L12 Pd3Fe, uniaxial strain ε = -2.4% along [110] by GGA-PBEsol -> atomic volume 13.9 Å³ per atom
SmHfSi (I4/mmm) by SevenNet-l3i5 (machine-learned potential) -> atomic volume 23.6 Å³ per atom
Ba2InBi5 (I4mm), -1.2% uniaxial strain along [110] by GGA-PBEsol -> atomic volume 32.2 Å³ per atom
SnPb3S4 (C2/c, no. 15) by N12 -> atomic volume 25.8 Å³ per atom
Ni7Mo (P-6m2, no. 187) by HSE12s -> atomic volume 10.9 Å³ per atom
Ag3AsS4 (Pmn21, no. 31), under biaxial strain of +2% in the (100) plane by PET-OMat-S (machine-learned potential) -> atomic volume 23.6 Å³ per atom; vs experimental value: unstrained Ag3AsS4 (Pmn21): volume 22.33 Å³/atom (diffraction)
Al3PAsSb (P3m1, no. 156) by PET-OMat-S (machine-learned potential) -> atomic volume 24.7 Å³ per atom
Nb2Mg3S8 (C2/m, no. 12) by HSE06 -> atomic volume 22.0 Å³ per atom
CoIr2W (Amm2, no. 38) by r²SCAN -> atomic volume 13.7 Å³ per atom
SnNa2Cl6 (Fm-3m, no. 225) by r²SCAN -> atomic volume 26.3 Å³ per atom
CuPd2Zr (I4/mmm, no. 139), under biaxial strain of -3% in the (110) plane by EAM (force field) (remark: doubtful: it relaxed to a cell whose proportions differ from the given one's by over 8%) -> atomic volume 15.6 Å³ per atom
rock-salt SnTe (Fm-3m, no. 225), uniaxial strain ε = +0.5% along [111] by LDA -> atomic volume 31.0 Å³ per atom; vs experimental value: unstrained SnTe (Fm-3m): volume 31.11 Å³/atom (diffraction)
Pt4ZrHfLi2La2 (C222, no. 21) by r²SCAN -> atomic volume 21.0 Å³ per atom
Cs2CeBr6 (P-3m1) by r²SCAN -> atomic volume 38.4 Å³ per atom
In3S4 (Fd-3m, no. 227), uniaxial strain ε = +0.5% along [001] by PET-MAD-S 1.6 (machine-learned potential) -> atomic volume 24.1 Å³ per atom; vs experimental value: unstrained In3S4 (Fd-3m): volume 22.02 Å³/atom (diffraction)
Pd2W3 (I4/mmm, no. 139) by rMS-RPBEl -> atomic volume 15.2 Å³ per atom
AgCo6Ni (P4/mmm, no. 123) by GGA-PBEsol -> atomic volume 11.2 Å³ per atom
C6F4I2 (P21/c) by r2SCAN+D3(BJ) -> atomic volume 17.6 Å³ per atom; vs experimental value: volume 17.39 Å³/atom (180 K, diffraction)
IrTi2WO8 (Cmm2, no. 35), under an applied pressure of 10 GPa by r²SCAN -> atomic volume 10.4 Å³ per atom
CdLuCsS3 (Cmcm, no. 63) by r²SCAN -> atomic volume 28.3 Å³ per atom
Zr2Hf2S7Se (P3m1, no. 156), uniaxial strain ε = -1% along [0001] by MACE-MPA-0+D3(BJ) (machine-learned potential) -> atomic volume 22.0 Å³ per atom
WV3CN2 (Imm2, no. 44), under biaxial strain of -2.4% in the (010) plane by GGA-PBEsol -> atomic volume 9.4 Å³ per atom
Al5GaP4As2 (Cm, no. 8), under biaxial strain of -2% in the (001) plane by PET-OMAD-S+D3(BJ) (machine-learned potential) -> atomic volume 20.2 Å³ per atom
AlCd2AuTe4 (I-42m, no. 121) by HSE06 -> atomic volume 32.6 Å³ per atom